Simulation summary

| formula | symmetry | system | functional | remark | result | expt. |
|---|---|---|---|---|---|---|
| rock salt SrTe | - | - | rev-vdW-DF2 | - | calculated band gap 1.7 eV | smallest direct gap 3.6 eV (optical spectroscopy) |
| Fe2MgO4 | Imma, #74 | - | B3LYP | - | highest phonon at Γ with LO-TO splitting 707 cm⁻¹ | - |
| Al2Fe3Si4 | Cmcm, #63 | - | BLYP | - | spin moment of Fe 0.00 μB | - |
| cubic Lu2O3 | - | - | DFT (PBEsol) | - | bulk modulus 161 GPa | bulk modulus 139.74 GPa (Mn2O3 type, polycrystal, 293 K, adiabatic, 96% dense, resonance) |
| c-BN | - | r2SCAN-optimized structure | r2SCAN with independent particles and HSE06's gap, where absorption reaches 1 per μm | by direct transitions alone, 4.80 eV above the indirect gap | calculated optical gap 10.59 eV | band gap 6.4 eV (zincblende, 300 K) |
| perovskite TiYO3 | - | - | r2SCAN meta-GGA | - | calculated least direct gap 0.30 eV | band gap 1.0 eV (perovskite, Mott insulator) |
| Pb2O3 | P21/c, #14 | - | revPBE+D3 | - | lattice constant a 7.626 Å; lattice constant b 5.708 Å; lattice constant c 7.875 Å; cell angle β 112.95 degrees | - |
| In3Ce | Pm-3m, #221 | - | B3LYP | - | energy of formation -0.6 eV per atom | formation enthalpy -47.88 kcal/mol (AuCu3 type, 298 K, DTA) |
| InTe | Fm-3m | - | revPBE+D3 | without LO-TO splitting | top optical phonon 97 cm⁻¹ | - |
| HgIn2Te4 | I-42m | on the r2SCAN+rVV10 structure | r2SCAN+rVV10 with independent particles and HSE06's gap | - | electronic permittivity 9.63 | electronic permittivity 8.57 (defect stannite, single crystal, in the basal plane, 300 K, infrared reflectivity) |
| alpha-Zr | P63/mmc, #194 | - | PBE0 | - | elastic constant C33 177 GPa; elastic constant C44 55.5 GPa; elastic constant C66 56.5 GPa | C33 164.8 GPa (hcp, single crystal, 298 K), C44 32.07 GPa (single crystal, 300 K), C66 43.2 GPa (α, single crystal, 73 K) |
| thortveitite-type Mn2P2O7 | - | - | r2SCAN+D3 | D3 may have made this false | spin moment of Mn 4.21 μB | - |
| B6P | R-3m, #166 | - | r2SCANh | - | calculated least direct gap 3.37 eV | - |
| CuLaOS | P4/nmm, #129 | - | HSE06 hybrid DFT | - | lattice constant a 3.984 Å; lattice constant c 8.561 Å | a = 3.993, c = 8.553 Å (ZrCuSiAs type) |
| CsCl-type NiTi | - | - | vdW-DF2 | - | spin moment of Ti 0.00 μB; spin moment of Ni 0.00 μB | - |
| AlB2-type LuB2 | - | r2SCAN-optimized structure | RPA | - | energy of formation -0.6 eV per atom | - |
| NiSc | Pm-3m, #221 | - | vdW-DF-cx | - | volume 15 Å³ per atom | volume 15.94 Å³/atom (diffraction) |
| K3Nb2AsSe11 | Cc | on the r2SCAN+rVV10 structure | DD-r2SCANH with spin-orbit coupling | - | calculated least direct gap 2.20 eV | - |
| hexagonal GaPtMn | P63/mmc, #194 | - | OFR2 | - | spin moment of Mn 3.71 μB | - |
| CuSr2O2Br2 | I4/mmm, #139 | - | PBE0 | in its own antiferromagnetic order | net moment 0.0 μB per atom | - |
| MgCaSi | Pnma, #62 | - | AM05 | - | lattice constant a 7.390 Å; lattice constant b 4.402 Å; lattice constant c 8.235 Å | a = 7.476, b = 4.426, c = 8.301 Å (powder XRD, on the paper's own axes) |
| WCl6 | R-3 | - | r2SCAN-L | - | lattice constant a 6.212 Å; lattice constant c 17.025 Å | a = 6.1, c = 16.71 Å (α) |
| cubic Fe3O4 | - | - | r2SCAN+rVV10 | - | energy of formation -1.7 eV per atom | formation enthalpy -1119 kJ/mol (magnetite, 298.15 K) |
| HgCl2 | Pnma | - | r2SCAN+rVV10 | - | lattice constant a 12.642 Å; lattice constant b 5.863 Å; lattice constant c 4.269 Å | a = 12.776, b = 5.986, c = 4.333 Å (on the paper's own axes) |
| HgBaSe2 | Pmc21, #26 | - | revPBE | - | calculated least direct gap 1.02 eV | band gap 1.56 eV (optical diffuse reflectance spectroscopy) |
| tetragonal Mn2Sb | P4/nmm, #129 | - | optB88-vdW | - | lattice constant a 3.926 Å; lattice constant c 6.422 Å | a = 4.09, c = 6.57 Å (C38 type) |
| double perovskite WNiBa2O6 | - | - | PBE+U | - | volume 14 Å³ per atom | volume 13.11 Å³/atom (diffraction) |
| AuTeI | P21/c, #14 | - | B3LYP | it relaxed far from the starting structure | energy of formation -0.2 eV per atom | - |
| NiSO4 | Cmcm, #63 | - | r2SCAN+D4 | - | energy of formation -1.5 eV per atom | formation enthalpy -213 kcal/mol, or -1.539 eV/atom (298 K, dissociation pressure) |
| kesterite-type SnZnCu2S4 | - | - | SCAN | - | lattice constant a 5.400 Å; lattice constant c 10.803 Å | a = 5.434, c = 10.856 Å (single crystal, stoichiometric) |
| reedmergnerite (NaSi3BO8) | - | - | B3LYP | - | lattice constant a 6.858 Å; lattice constant b 7.277 Å; lattice constant c 7.502 Å; cell angle α 115.01 degrees; cell angle β 100.82 degrees; cell angle γ 106.95 degrees | a = 7.839, b = 12.373, c = 6.807 Å (triclinic feldspar, B ordered in T1o, single crystal, 300 K, C-1 setting, single-crystal X-ray diffraction, on the paper's own axes) |
| perovskite MgKF3 | - | - | rVV10 | - | volume 13 Å³ per atom | volume 12.70 Å³/atom (diffraction) |